Calculated properties

- BiSb3Te6 (Cm): HSE06 calculated band gap 0.5 eV; vs expt.: BiSb3Te6 (alloy, R-3m): band gap = 0.17 eV (FTIR absorption edge)
- monoclinic ZnMg11Ba (C2/m, monoclinic): r²SCAN calculated band gap 0.0 eV